First-principles data

formula	space group	system	theory	remark	total (electronic + ionic) dielectric constant	experiment
SrNiF6	R-3m	ε_biax = -4.5% in the (11-20) plane, all other strains zero	GGA-PBEsol	-	9	-
AgAlS2	Pna21	at p = 2 GPa	r2SCAN+D4	-	7	-
Li4Zn4As3P	Cm	-	GGA-PBEsol	doubtful	23	-
ZnTe	-	-0.8% [111] uniaxial strain	r2SCAN meta-GGA	-	10	unstrained ZnTe (zincblende, F-43m): static permittivity 10.4
Ca6TiO8	Fm-3m	-	GGA-PBEsol	-	16	-
Li2YO6I	R-3	at p = 8 GPa	r2SCAN meta-GGA	-	12	-
scheelite-type BaMoO4	-	+1.6% [100] uniaxial strain	GGA-PBEsol	-	10	unstrained BaMoO4 (I41/a): static permittivity 8.6 (polycrystal, microwave dielectric measurement)
KRbTl2O2	Cm	(010) biaxial strain, ε = -0.8%	r2SCAN+D3(BJ)	-	9	-